First-principles data

Crystal & Space group & Functional & Result & measured \\
\hline
wurtzite InP & P63mc & GGA-PBE & lattice constant a 4.206 Å; lattice constant c 6.902 Å; density 4.578 g/cm³; mean distance to the nearest neighbour 2.578 Å & InP (F-43m): density = 4.787 g/cm³ (300 K); InP (P63mc): a = 4.142, c = 6.801 Å (nanostructure, X-ray diffraction) \\
LuScTa$_2$O$_8$ & No. 3 & GGA-PBE & lattice constant a 4.937 Å; lattice constant b 5.791 Å; lattice constant c 5.216 Å; density 7.910 g/cm³; mean distance to the nearest neighbour 1.978 Å; β of the conventional cell 92.23 ° & - \\